* MnVSe$_3$ (#11), +1.5% biaxial strain in the (001) plane: HSE12s largest spin moment on one atom 4.257 μB
* Mg$_3$MnO$_4$ (#47), -0.8% biaxial strain in the (010) plane: LDA largest spin moment on one atom 4.065 μB, magnetocrystalline anisotropy (positive for an easy axis) 0.004 meV/atom, magnetocrystalline anisotropy per volume (positive for an easy axis) 0.066 MJ/m³, orbital moment of the most magnetic element 0.002 μB, energy relative to the unstrained cell 1.228 meV/atom, mean in-plane stress, positive in tension -2.698 GPa
* RbFeGaF$_6$ (#149), +3.6% shear strain between [0001] and [1-100]: PBEsol largest spin moment on one atom 3.520 μB, shear stress 0.438 GPa
* MnCr$_2$SiSe$_6$ (#146): TM largest spin moment on one atom 4.226 μB
* lanthanum orthoferrite (#167), spins up-down-up-down: HSE06 (remark: doubtful) largest spin moment on one atom 2.608 μB; vs expt.: LaFeO3 (Pnma): ordered moment 4 μB (for Fe, 290 K, neutron powder diffraction)
* BaLaFeSnO6 (Pc), spins ferromagnetic: AM05+U largest spin moment on one atom 4.348 μB
* RbIrSbO$_6$ (#149), +5.4% shear strain between [11-20] and [0001]: HSE06 largest spin moment on one atom 1.563 μB
* C$_6$H$_6$Cl$_6$FeO$_9$Ru$_2$ (#2): vdW-DF-cx largest spin moment on one atom 3.525 μB
* Li2PbCrO4 (I-42m): LC-ωPBE largest spin moment on one atom 1.625 μB
* Ba$_2$UCrO$_6$ (#225): PBEsol+SOC largest spin moment on one atom 2.622 μB, largest orbital moment on one atom, in size 0.741 μB
* Eu$_2$H$_3$Br (#164): PBEsol largest spin moment on one atom 6.621 μB
* barium iron tantalate (#225), P4/mmm order with 100% unlike pairs: HSE06 (remark: not the ground state) largest spin moment on one atom 4.237 μB
* Rb$_3$MnO$_4$ (#121), at 2 GPa: DD-r2SCANH largest spin moment on one atom 1.944 μB
* Cs$_2$NaMnH$_6$ (#164), -1.5% biaxial strain in the (0001) plane: AM05 largest spin moment on one atom 1.584 μB, energy relative to the unstrained cell 0.931 meV/atom, mean in-plane stress, positive in tension -0.497 GPa
* BaMnOsO$_6$ (#149), -4.5% biaxial strain in the (0001) plane: PBEsol (remark: doubtful) largest spin moment on one atom 2.381 μB, energy relative to the unstrained cell 29.65 meV/atom, mean in-plane stress, positive in tension -10.05 GPa
* ScMnAsO (#129), spins up-up-down-down: SCAN+rVV10 largest spin moment on one atom 2.937 μB
* K$_3$ErV$_2$O$_8$ (#164): r2SCAN largest spin moment on one atom 2.926 μB
* GdMoO$_4$ (#141): HSE06 largest spin moment on one atom 6.878 μB
* cubic Ba2 O6 Ru1 Sc1 (Fm-3m): r2SCAN (remark: not the ground state) largest spin moment on one atom 1.998 μB; vs expt.: ordered moment 2.04 μB (for Ru, 3 K, neutron powder diffraction)
* KCoGaF$_6$ (#149): r2SCAN largest spin moment on one atom 2.746 μB
* C$_7$H$_7$Cl$_2$CuN$_7$ (#2), at 3 GPa: r2SCAN+D3(BJ) largest spin moment on one atom 0.594 μB
* rutile nickel(II) fluoride: PBEsol largest spin moment on one atom 1.614 μB; vs expt.: ordered moment 2 μB (rutile, for Ni)
* Ca$_2$OsBiO$_6$ (#148), -3% biaxial strain in the (0001) plane: PBEsol+SOC largest spin moment on one atom 1.677 μB, largest orbital moment on one atom, in size 0.098 μB
* CoCr$_2$TiSe$_6$ (#146): r2SCAN largest spin moment on one atom 3.050 μB
* EuNiSi$_3$ (#107), on the lattice of EuNiGe3: PBEsol largest spin moment on one atom 6.452 μB
* rhenium tetrachloride (#65): LDA largest spin moment on one atom 0.818 μB
* Y$_2$CoCuO$_6$ (#148): HSE06 (remark: doubtful) largest spin moment on one atom 0.969 μB
* TiMnO$_3$-II: r2SCAN largest spin moment on one atom 4.431 μB; vs expt.: ordered moment 3.9 μB (for Mn, 2 K, neutron diffraction)
* CuRhF$_6$ (#163): GAM largest spin moment on one atom 0.740 μB
* La$_3$FeO$_6$ (#36), spins ferromagnetic: PBEsol largest spin moment on one atom 3.740 μB
* MnNiCl$_6$ (#162): HLE16 largest spin moment on one atom 3.683 μB
* chromium sulfide chloride (#156): rev-vdW-DF2 largest spin moment on one atom 2.914 μB, magnetocrystalline anisotropy (positive for an easy axis) 0.019 meV/atom, magnetocrystalline anisotropy per volume (positive for an easy axis) 0.156 MJ/m³, orbital moment of the most magnetic element -0.018 μB